How well do first-principles methods describe C18H16MnN5O4 (P-1)?

Volume
- calculated, r2SCAN+rVV10: 9.32 Å³/atom
- calculated, rVV10: 9.467 Å³/atom
- experiment: 9.96 Å³/atom (296 K, diffraction)